formula	symmetry	system	expt.	theory	remark	result
strontium scandate (SrSc₂O₄)	Cmcm	-	-	HSE06	-	unit-cell parameter a 3.176 angstrom; unit-cell edge length b 10.44 angstrom; c-axis length 10.58 angstrom
Au4Ga3Sn3	P3m1	neutral Au vacancy (site 4 of 4), 40-atom cell, from the pure elements	-	vdW-DF2	doubtful: it includes the strain energy of another functional's geometry	ΔE_f -0.74 eV
Al2B2P3As	P3m1	-	-	PBEsol	-	atomic volume 16.2 Å^3/atom
SrAl2Ge2O8	P-3	N substituting for O (2-fold site), 1 in 24	-	PBEsol	-	substitution energy E_sub 5.26 eV
KLaTi2O6	Imm2	P substituting for O (site 2 of 3), 1 in 24	-	r2SCAN	-	unit-cell parameter a 5.523 angstrom; unit-cell edge length b 8.077 angstrom; c-axis length 5.569 angstrom; avg. dopant–NN distance (2 neighbors) 2.323 angstrom; ΔV_atom/V_atom 4.382 %
Cu1 Hf1 Sc2	P4/mmm	(110) face, t_film = 6.7 Å	-	PBEsol	-	electron work function 3.42 eV
molybdenum digermanide (MoGe₂)	P6₂22	-	-	optB86b-vdW	-	E_f -0.12 eV/atom
TiPt8	I4/mmm	Ge substituting for Pt (next to 11 Pt and 1 Ti), 4.17% Ge	-	HSE06	-	DOS near E_F (about ±0.4 eV) 0.556 states/eV per atom
Rh3 W2 Zn1	P4/mmm	-	-	PBEsol	-	lowest optical phonon frequency at Γ (imaginary shown as negative) 85.06 1/cm
bismuth pyrotitanate (Bi₂Ti₂O₇)	C2/m	(110) face, t_film = 5.6 Å	-	HSE06	-	IP 7.47 eV
anti-ThCr2Si2-type La2BiO2	-	Al substituting for Bi, 1 in 5	-	HSE06	doubtful: it includes the strain energy of another functional's geometry	substitution energy E_sub 2.25 eV
RbMgBO3	P213	neutral B interstitial, 24-atom cell	-	EV93	-	threshold energy for strong absorption (10 per micrometer) 4.925 eV; reflectance R at λ = 589 nm 6.993 %; n at 589 nm 1.719; imaginary refractive index (589 nm) 0.000; n at 193 nm 1.807; imaginary refractive index (193 nm) 0.203
Fe4 Ni1 Pt4	I4/mmm	(100) face, t_film = 8.1 Å	-	PBEsol	-	mean NN distance 2.540 angstrom; geometric slab thickness excluding atomic radii 6.627 angstrom; minimum nearest-neighbour distance 2.431 angstrom
Ni5 Ti1	Cmmm	(010) face, t_film = 5.3 Å	-	LDA	-	electron work function 4.42 eV
Au8 Cu2 Mn1	-	(110) surface slab, with a thickness of about 8 Å, orientation given in the ordered crystal's own axes	-	PBEsol	-	electron work function 4.92 eV
GaTaO4	Pnc2	neutral O interstitial, 24-atom cell, from the pure elements	-	optB88-vdW	doubtful: it includes the strain energy of another functional's geometry	ΔE_f 1.76 eV
orthorhombic gadolinium chromite	-	-	optical gap = 3.21 eV (from a Tauc plot for a direct gap, at an unstated temperature, by diffuse reflectance, on a powder)	DD-r²SCANH	not the ground state	computed maximum bandgap in the neighbourhood of the Fermi energy 3.997 eV; computed HOMO-LUMO gap 3.997 eV; maximum atom-resolved spin moment 6.944 Bohr magnetons
Al2 Cu2 Zn1	Pmmn	-	-	PBEsol	-	atomic volume 14.3 Å^3/atom
Bi2 La2 P1 Sc2	I4/mmm	neutral missing La atom (v_La), relative to the pure elements, supercell of 35 atoms	-	r2SCAN	-	ΔE_f 1.88 eV
Heusler MnFe₂Ge	-	(110) face, t_film = 7.9 Å	-	LDA	doubtful: it includes the strain energy of another functional's geometry	surface energy γ 2.52 J m⁻²
Cr3 W1	C2/m	-	-	r2SCAN	-	DOS near E_F (about ±0.4 eV) 0.666 states/eV per atom
CrPd3Cu3	P63/m	(0001) surface, 8.8 Å film	-	HSE06	not the ground state	computed electronic band gap 0.00 eV
Sc2C3N6	R-3c	-	-	HSE06	-	unit-cell parameter a 5.990 angstrom; c-axis length 28.81 angstrom
Al3 N2 P1	Cm	neutral missing P atom (v_P) (site 2 of 2), periodic cell with 36 atoms	-	r2SCAN	-	net spin magnetisation per cell 1 Bohr magnetons; maximum atom-resolved spin moment 0.087 Bohr magnetons